- orthorhombic calcium tin cadmium oxide (CaSnCd2O4) (Aem2): DFT-PBEsol computed band gap 0.16 eV
- cubic copper zinc cadmium oxide (Cu4ZnCdO8) (F-43m): DFT-r2SCAN computed band gap 0.25 eV
- C9H5F3MoO3 (P1), at 2 GPa: DD-r²SCANH computed band gap 5.77 eV
- orthorhombic Hg3Ag intermetallic (Pmm2), at the lattice parameters of Au3Ag: HISS computed band gap 0.00 eV
- Rb4HfSe4 (I-42m), +2.25% biaxial strain in the (001) plane, other dimensions held: DFT-PBEsol computed band gap 2.12 eV
- orthorhombic tungsten molybdenum oxide (W3MoO12) (Pmmm), biaxially strained by +1.6% in the (010) plane: HSE06@PBE computed band gap 1.90 eV
- trigonal MoWAs2Br2 (P3m1), biaxially strained by +2% in the (0001) plane: DSH computed band gap 0.88 eV
- tetragonal OsSn2 intermetallic (I4/mcm), uniaxial [100] strain of +1.5%: DFT-r2SCAN computed band gap 0.00 eV
- rhombohedral Hg7Se6Te (R3m): BEEF-vdW computed band gap 0.00 eV
- rhombohedral AlIn5N4P2 (R3): revTPSS computed band gap 0.00 eV
- tetragonal ReNCl (P4/nmm): PBEsol+U computed band gap 0.00 eV
- PbNb2O6 (Pmma): DFT-r2SCAN computed band gap 2.12 eV
- HfMo2Se4Te2 (Cm): rVV10 computed band gap 0.00 eV
- orthorhombic rubidium gold selenide (RbAuSe) (Cmcm), biaxially strained by +2% in the (001) plane: DFT-HSE06 computed band gap 2.66 eV
- tetragonal barium vanadium tin oxide (BaV2SnO6) (P4/mmm): DFT-HSE06 computed band gap 0.00 eV
- monoclinic C3H6MoN2O6 (P21/m): DD-RSH-CAM computed band gap 5.97 eV
- triclinic C26H18Se2 (P-1), external pressure of 2 GPa: HSE06+D3 computed band gap 2.56 eV
- Cs2SiF6 (Fm-3m), +2% biaxial strain in the (111) plane, other dimensions held: sX-LDA computed band gap 9.10 eV
- monoclinic Mg2GeO4 (C2/m), at the lattice parameters of Mg2SnO4: CAM-B3LYP (remark: doubtful: a control may not isolate what it is meant to, or may not be quite as described) computed band gap 7.56 eV; vs measured: Mg2GeO4 (spinel, Fd-3m): optical gap 5.1 eV (film, spectroscopic ellipsometry)
- tetragonal CdGe4Se5 (I4/mmm): DFT-HSE06 (remark: doubtful: the k-points may have missed a band edge, or a crossing of bands) computed band gap 0.35 eV
- tetragonal indium gallium nitride (In4GaN5) (I-4): DFT-HSE06 computed band gap 0.90 eV; vs measured: Ga0.2In0.8N (alloy, P63mc): band gap 0.98 eV (film, 10 K, photoluminescence)
- rhombohedral BAl4PSb4 (R3m): DFT-HSE06 (remark: doubtful) computed band gap 0.40 eV
- monoclinic C5FeO5 (C2/c), (001) plane strained biaxially by +2%, remaining dimensions unchanged: evGW0@r²SCAN computed band gap 6.89 eV
- C7H4F2Se (P21/m), at 1 GPa: HSE06+D3 computed band gap 1.81 eV
- orthorhombic V2IrRh intermetallic (Cmmm), applied [100]–[001] shear of +1.8%: HISS computed band gap 0.00 eV
- monoclinic Sn3TiS6Se2 (C2): mBJ computed band gap 0.89 eV
- trigonal RuNi2Al3 intermetallic (P-3m1), biaxially strained by -0.75% in the (11-20) plane: DFT-HSE06 computed band gap 0.00 eV
- orthorhombic V3Rh3Co2 intermetallic (Immm): DFT-PBEsol computed band gap 0.00 eV
- monoclinic Si4CSn3 (Cm), external pressure of 1.5 GPa: mBJ computed band gap 0.00 eV
- triclinic sodium mercury gallium sulfide (NaHg2GaS4) (P1): HSE12s computed band gap 1.72 eV
- rhombohedral AlZnSbS (R3m): DFT-PBEsol computed band gap 0.00 eV
- tetragonal TiTa2Mo5 intermetallic (I4/mmm): DFT (LDA) computed band gap 0.00 eV